Within DFT (r2SCAN), Sc₂In (P6₃/mmc) (-3.6% biaxial strain in the (10-10) plane) is found to have a DOS within ~0.2 eV of EF of 1.194 states/eV per atom, a strain-induced change in total energy of 26.07 meV per atom and a ⟨σ∥⟩ (tension positive) of -5.266 GPa.

Pb₂GaNbO₆ (P4/mmm) was studied in DFT (PBE) (remark: doubtful: it includes the strain energy of another functional's geometry), where its E_form equals -1.87 eV per atom.

Within DFT (LDA), YScAl₂N₄ (Pmm2) (-3% biaxial strain in the (001) plane, other dimensions held) (remark: doubtful) is found to have a conduction-band effective mass of 0.31 m₀.

CSi₃ (P3m1) (+1.2% biaxial strain in the (0001) plane) was studied in Tersoff (force field), where its V/N equals 14.9 Å3/atom.

Within LAK, Sr2RuBiO6 (Fm-3m) (remark: not the ground state) is found to have a calculated electronic band gap of 0.71 eV.

A freestanding sheet of HfZrP₂ICl was studied in DFT (PBEsol), where its cell length a equals 7.517 Å, its lattice parameter b equals 7.668 Å, its ⟨dNN⟩ equals 2.598 Å and its separation of the outermost nuclei along the surface normal equals 3.666 Å.

Within DFT (PBEsol), α-MoSi2 (I4/mmm) (at 8 GPa) is found to have a cell length a of 3.150 Å, a c-axis length of 7.743 Å, a calculated density of 6.574 g/cm³, a ⟨dNN⟩ of 2.565 Å, a distance from molybdenum to the closest atom in its first coordination shell of 2.570 Å and a largest Mo–ligand distance in the first coordination shell of 2.590 Å. In experiments on MoSi2 (I4/mmm) at ambient pressure, the density is 6.2 g/cm³ (pore-free). In experiments on MoSi2 (tetragonal, I4/mmm) at ambient pressure, a = 3.197 Å.

sodium chromite (NaCrO₂) (R-3m) was studied in DFT (PBE), where its largest single-site spin moment (m_max) equals 2.428 μ_B.

zinc-blende cadmium sulphide (F-43m) (-3% uniaxial strain along [001]) was studied in PBEsol+D3(BJ), where its V/N equals 24.1 Å3/atom. In experiments on unstrained CdS (F-43m), the volume is 24.81 Å³/atom (diffraction).

ReRhPdSn (F-43m) (at 15 GPa) was studied in DFT (PBE), where its V/N equals 15.2 Å3/atom.

rock-salt RbBr (Fm-3m) (+2% biaxial strain in the (001) plane) was studied in DFT (PBEsol), where its static εr equals 5.8. As measured, unstrained RbBr (Fm-3m) has a static permittivity of 5 (at 2 MHz).

Within rigid-ion Morse (force field), Mg₂TiGeO₆ (R3) (-3% biaxial strain in the (0001) plane) is found to have a strain-induced change in total energy of 26.44 meV per atom and a ⟨σ∥⟩ (tension positive) of -14.35 GPa.

rubidium hexafluoroantimonate (RbSbF₆) (R-3) was studied in DFT (LDA), where its conduction-band effective mass equals 0.82 m₀.

Within DFT (PBE), NbW2RuO8 (Cmmm) (remark: doubtful) is found to have a DOS within ~0.4 eV of EF of 0.330 states/eV per atom.

lead manganite (PbMnO₃) (P6₃/mmc) was studied in DFT (LDA), where its lowest zone-center optical phonon frequency (negative if imaginary) equals -59.27 1/cm.

Within DFT (LDA), K4InTaCl12 (R-3m) (remark: doubtful) is found to have a hole eff. mass (directional harmonic avg.) of 2.072 m₀.